{"compound": "B2AsSb", "space_group": "R3m", "system": "+2% uniaxial strain along [0001]", "method": "GGA-PBE", "volume [Å³/atom]": 16.6}
{"compound": "CdPtF6", "space_group": "R-3", "method": "GGA-PBEsol", "volume [Å³/atom]": 13.8, "lab value": "volume = 13.82 Å³/atom (diffraction)"}